{"compound": "Mg4(SO4)3(SeO4)", "space_group": "P-4m2", "system": "(100) surface", "method": "r2SCAN", "surface energy [J/m²]": 0.36}
{"compound": "3R-WS2", "space_group": "R3m", "method": "vdW-DF-cx", "formation energy [eV per atom]": -0.91, "expt.": "WS2 (P63/mmc): formation enthalpy = -259.4 kJ/mol (thermochemical tables)"}
{"compound": "Nb9Pd9Rh26", "space_group": "Cm", "method": "PBEsol", "magnetic moment [μB per atom]": 0.00}
{"compound": "GaLiS3SiTe(01-1) slab", "space_group": "P1", "method": "r2SCAN", "remark": "may be polar", "surface energy [J/m²]": 0.44}
{"compound": "IMn2Pd7", "space_group": "I4/mmm", "method": "r2SCAN", "largest atomic moment [μB]": 4.22, "magnetisation [T]": 0.00, "size of the spin polarisation at Fermi level [%]": 16, "lead of parallel spins over the best other order [meV per magnetic atom]": -43}
{"compound": "GeS4Sc2", "space_group": "Pnma", "method": "r2SCAN", "theoretical band gap [eV]": 1.37}
{"compound": "CuTa26", "space_group": "Im-3m", "system": "non-spin-polarized", "method": "r2SCAN", "density [g/cm³]": 16.41, "cohesive energy [eV/atom]": 7.78, "states at Fermi level [per eV per atom]": 1.086}
{"compound": "Ga2P4SnZn", "space_group": "I-4", "method": "r2SCAN", "density [g/cm³]": 4.34, "energy above competing phases [meV/atom]": 4, "cohesive energy [eV/atom]": 3.39}
{"compound": "C16GeSi15(010) slab", "space_group": "Pm", "method": "r2SCAN+rVV10", "semilocal electron affinity [eV]": 3.50, "semilocal ionisation energy [eV]": 5.91}
{"compound": "Ir2SbSn(20-21) slab", "space_group": "P-6m2", "method": "r2SCAN", "surface energy [J/m²]": 1.44}
{"compound": "Pd", "space_group": "P-62m", "method": "PBEsol", "magnetic moment [μB per atom]": 0.00}
{"compound": "bismuth oxychloride (BiOCl)", "space_group": "R-3m", "method": "r2SCAN+rVV10", "volume [Å³ per atom]": 21.2, "expt.": "BiOCl (P4/nmm): volume = 18.52 Å³/atom (diffraction)"}